Calculated properties

DFT-HSE06 gives tetragonal TiPbO3 (under biaxial strain of +2% in the (110) plane, other dimensions fixed) a theoretical minimum direct band gap of 4.076 eV.
HSE06+D3(BJ) gives rhombohedral ZnSb2Se (space group R3m) a theoretical minimum direct band gap of 0.846 eV and an orientationally averaged effective hole mass (harmonic average) of 0.199 m₀.
DFT-HSE06 predicts that RbLi2ScAs2 (space group P-3m1) has a theoretical minimum direct band gap of 1.597 eV.
DFT-HSE06 gives tetragonal NbLaO4 (space group I41/amd) a theoretical minimum direct band gap of 5.918 eV. In experiments on NbLaO4 (monoclinic fergusonite, C2/c), the band gap is 4.35 eV (powder, UV-vis diffuse reflectance).
DFT-r2SCAN predicts that trigonal ScRbSe2 (space group P-3m1) (at the lattice parameters of KScSe2) has a theoretical minimum direct band gap of 2.190 eV.
HISS+SOC predicts that monoclinic NbTaAs4 (space group Cm) (+3% [001] uniaxial strain) (remark: doubtful: the gap is so narrow that the bands may be crossed or inverted) has a theoretical minimum direct band gap of 0.295 eV.
HISS predicts that hexagonal LaCsS2 (space group P63/mmc) (at the lattice parameters of CsTbS2) has a theoretical minimum direct band gap of 3.638 eV.
DFT-HSE06 gives hexagonal BiCaBaH (space group P-6m2) a theoretical minimum direct band gap of 1.085 eV.
DFT-HSE06 gives hexagonal MoN2 (space group P63/mmc) a theoretical minimum direct band gap of 1.593 eV.
mTASK gives InAl2P2As (space group I-4m2) a theoretical minimum direct band gap of 2.914 eV.
DFT-r2SCAN gives wurtzite MgTe (space group P63mc) (biaxial ε_∥ = -1.5%, (0001) plane) a theoretical minimum direct band gap of 3.154 eV. As measured, unstrained MgTe (β, wurtzite, P63mc) has a band gap of 3.49 eV (direct).
MS2 gives tetragonal B3N2P (space group I-4m2) (-1.6% [110] uniaxial strain) a theoretical minimum direct band gap of 2.060 eV.
r2SCAN+rVV10 predicts that SrMg3SnN4 (space group Cm) (+2.25% biaxial strain in the (001) plane, other dimensions held) has a theoretical minimum direct band gap of 1.318 eV.
rVV10 predicts that triclinic LuBr2Cl (space group P1) (at the lattice parameters of InBr2Cl) has a theoretical minimum direct band gap of 3.996 eV.
PBEsol+D3 gives orthorhombic GaInTe3 (space group Cmc21) (+3% [100] uniaxial strain) a theoretical minimum direct band gap of 0.455 eV.
DFT (LDA) predicts that Mg2Cd4S3Se3 (space group P3m1) (at 1.5 GPa) has a theoretical minimum direct band gap of 0.892 eV.